Simulation summary

With DFT (LDA), we obtain for β-Ti3Au (space group Pm-3n) a lowest optical phonon at the zone centre (negative if imaginary) of 108.3 cm⁻¹.
With rev-vdW-DF2, we obtain for r-BN (space group R3m) (+1.5% biaxial strain parallel to (0001), zero out-of-plane strain) an energy relative to the unstrained cell of 12.86 meV/atom and a mean in-plane stress, positive in tension of 15.09 GPa.
With DFT-PBEsol, we obtain for ordered In0.75Ga0.25N (space group R3m) a volume of 14 Å³ per atom.
With r2SCAN+SOC, we obtain for W2IrPt (space group Cmmm) a formation energy of -0.2 eV per atom.
With DFT-PBEsol, we obtain for LaSc2In2N5 (space group C2/m) a mean electron effective mass of 0.49 electron masses.
Calculations on Ba2Ni2Pt (space group P-3m1) with DFT (LDA) yield a volume of 28 Å³ per atom.
Calculations on CsAuF6 (space group R-3m) (+1% biaxial strain parallel to (0001), zero out-of-plane strain) with PBEsol+D3(BJ) yield an energy relative to the unstrained cell of 0.440 meV/atom and a mean in-plane stress, positive in tension of 0.475 GPa.
With WC, we obtain for CaY2InS (space group P4/mmm) an elastic constant C33 of 134.2 GPa, an elastic constant C44 of 23.42 GPa, a Poisson's ratio (Hill average) of 0.241, a longitudinal speed of sound in a polycrystal of 5.028 km/s, a transverse speed of sound in a polycrystal of 2.936 km/s and an elastic Debye temperature of 322.1 K.
With PET-OMat-S+D3(BJ) (machine-learned potential), we obtain for MgBeSe2 (space group Pmc21) a mean lattice thermal conductivity at 300 K of 16.25 W/(m K) and a mean lattice thermal conductivity at 300 K with a single isotope of each element of 17.66 W/(m K).
Calculations on MoRu2RhAl2 (space group P4mm) with PET-OMat-S (machine-learned potential) (remark: without LO-TO splitting) yield a highest zone-center phonon frequency of 337 cm⁻¹.
Calculations on InBiS2 (space group P2/c) with OFR2 yield a density of states within about 0.2 eV of the Fermi level of 0.134 states/eV per atom.
With WC, we obtain for Cu2GaAlSe4 (space group I-4) a formation energy of -0.5 eV per atom.
Calculations on 1T-SnSe2 (space group P-3m1) (+0.75% uniaxial deformation along [1-100]) with QSGW yield a calculated smallest direct gap of 2.056 eV. In experiments on unstrained SnSe2 (CdI2 type (C6), P-3m1), the smallest direct gap is 1.62 eV (direct transition, optical absorption).
Calculations on AuAgCl6 (space group R-3) (under biaxial strain of -1% in the (0001) plane) with PBEsol+D3(BJ)-ATM yield a lowest optical phonon at the zone centre (negative if imaginary) of 58.73 cm⁻¹.
With N12, we obtain for CsRbPdH2 (space group R3m) a lowest optical phonon at the zone centre (negative if imaginary) of 47.18 cm⁻¹.
With DFT (LDA), we obtain for ordered LiBa0.5Ca0.5Sb (space group P-3m1) a shear modulus (Hill average) of 31.84 GPa, a Young's modulus (Hill average) of 75.57 GPa, an elastic constant C11 of 88.32 GPa, an elastic constant C12 of 17.09 GPa and an elastic constant C13 of 21.08 GPa.
Calculations on Pt7Ni2 (space group P-31m) (at p = 2.5 GPa) with PBEsol+SOC yield a net magnetic moment of 0.3 μB per atom.
Calculations on CuGa5O8 (space group F-43m) with PBEsol+D3(BJ) yield a formation energy of -1.8 eV per atom.
With DFT-PBEsol, we obtain for CsRb2Au3Br6 (space group C2/m) a volume of 51 Å³ per atom.
Calculations on SrMg2TeO6 (space group R-3) (at p = 5 GPa) with DFT-PBEsol yield a volume of 12 Å³ per atom.
Calculations on 1T-NbTe2 with BEEF-vdW (remark: without LO-TO splitting) yield a highest zone-center phonon frequency of 254 cm⁻¹. When NbTe2 (monoclinic distorted 1T, C2/m) is measured, the highest zone-centre phonon is 254.1 cm⁻¹ (Raman spectroscopy).
With GFN1-xTB (tight binding), we obtain for ordered Al0.8Ga0.2As (space group Imm2) a shear modulus (Hill average) of 28.22 GPa, a Young's modulus (Hill average) of 73.91 GPa, a Poisson's ratio (Hill average) of 0.309, a Vickers hardness (empirical estimate) of 4.262 GPa, a longitudinal speed of sound in a polycrystal of 4.968 km/s and a transverse speed of sound in a polycrystal of 2.610 km/s.
With rVV10, we obtain for InGa2Al3Se3S3 (space group P31m) a calculated band gap of 1.1 eV.
Calculations on AsP7S12 (space group P1) with HSE06+D3(BJ) (remark: doubtful: it includes the strain energy of another functional's geometry) yield an energy of mixing from As2S3 and P2S3 in the P21/c structure of -1.375 meV/atom.
Calculations on AgTeO (space group P1) with DFT-r2SCAN yield a volume of 20 Å³ per atom.
With DFT-PBEsol, we obtain for BiAlF6 (space group R-3) an elastic constant C33 of 58.86 GPa, an elastic constant C44 of 37.02 GPa, a Poisson's ratio (Hill average) of -0.024, a longitudinal speed of sound in a polycrystal of 2.929 km/s, a transverse speed of sound in a polycrystal of 2.095 km/s and an elastic Debye temperature of 276.0 K.
With SOGGA, we obtain for Sr2Mn3As2O2 (space group I-4m2) a formation energy of -1.3 eV per atom.
Calculations on ordered Sn0.125Ge0.25Si0.625 (space group P-42m) (+2% uniaxial deformation along [001]) with r2SCAN0 yield a calculated smallest direct gap of 1.450 eV.
With DFT-PBEsol, we obtain for Ca2NiPtGa (space group Imm2) (at p = 3 GPa) a lowest optical phonon at the zone centre (negative if imaginary) of 102.0 cm⁻¹.
Calculations on Ga2Se3 (space group I41md) with DFT-HSE06 yield a calculated band gap of 2.8 eV. When Ga2Se3 (phase not stated) is measured, the band gap is 2.0 eV.
Calculations on Sr3Fe2O5 (space group Immm) (at p = 4 GPa) with DFT-PBEsol yield a density of states within about 0.2 eV of the Fermi level of 0.461 states/eV per atom, a spin polarisation near the Fermi level of -68.96 % and a largest spin moment on one atom of 2.146 μB. In experiments on Sr3Fe2O5 (Immm), the ordered moment is 2.76 μB (for Fe, at 1.4 K, by neutron diffraction, on a powder).
With PET-OMAD-S (machine-learned potential), we obtain for LaLi4Ag2 (space group I4/mmm) a formation energy of 0.0 eV per atom.